First-principles data

[r2SCAN] Cu3Au-type MnPd3: volume = 14.8 Å^3/atom; vs observed: MnPd3 (I4/mmm): volume = 14.83 Å³/atom (diffraction)
[r2SCAN] Sc2Mo [P21/m, no. 11], no spin: volume = 20.7 Å^3/atom
[r2SCAN+rVV10] In2Se [P-3m1, no. 164]: volume = 26.7 Å^3/atom
[r2SCAN] Nb3Te4 [P63/m, no. 176]: volume = 26.5 Å^3/atom; vs observed: volume = 25.69 Å³/atom (diffraction)
[r2SCAN] Gd2Co2Zn [Immm, no. 71]: volume = 18.8 Å^3/atom
[HSE06] InGaN2 [P3m1, no. 156]: volume = 13.4 Å^3/atom
[r2SCAN+U] Y3FeO6 [R-3]: volume = 13.7 Å^3/atom
[r2SCAN+rVV10] GaSe [P-6m2, no. 187]: volume = 24.5 Å^3/atom; vs observed: volume = 24.14 Å³/atom (diffraction)
[r2SCAN] Mg2ZnTe3 [Cc, no. 9]: volume = 32.0 Å^3/atom
[r2SCAN+rVV10] ScRh6P4 [P-6, no. 174]: volume = 13.9 Å^3/atom
[r2SCAN] ThAl [Cmcm, no. 63]: volume = 27.0 Å^3/atom
[r2SCAN] MgAl2O4 spinel [Fd-3m, no. 227]: volume = 9.4 Å^3/atom; vs observed: volume = 9.45 Å³/atom (diffraction)
[r2SCAN+rVV10] ZnAlPS [R3m]: volume = 19.9 Å^3/atom
[vdW-DF-cx] W2TeS3 [P3m1, no. 156]: volume = 19.3 Å^3/atom
[r2SCAN] Cd2SnSiAs4 [I-4, no. 82]: volume = 26.1 Å^3/atom
[r2SCAN] V2CAs MAX phase: volume = 11.8 Å^3/atom
[r2SCAN] NiRuSe4 [P21/c, no. 14]: volume = 18.0 Å^3/atom
[HSEsol] CuAlTeSe [Cc]: volume = 23.9 Å^3/atom
[HSE06] Be2SnSiP4 [I-4]: volume = 18.1 Å^3/atom
[r2SCAN] Nb6GaC4 [Cmcm, no. 63]: volume = 13.0 Å^3/atom
[r2SCAN] HoPtSi [Pnma, no. 62]: volume = 18.3 Å^3/atom
[r2SCAN] AgCuCdGeSe4 [I-4, no. 82]: volume = 24.7 Å^3/atom
[r2SCAN] AgCuGa2O4 [P-6m2, no. 187]: volume = 11.5 Å^3/atom
[r2SCAN] La5Si3N9 [Cmce, no. 64]: volume = 14.4 Å^3/atom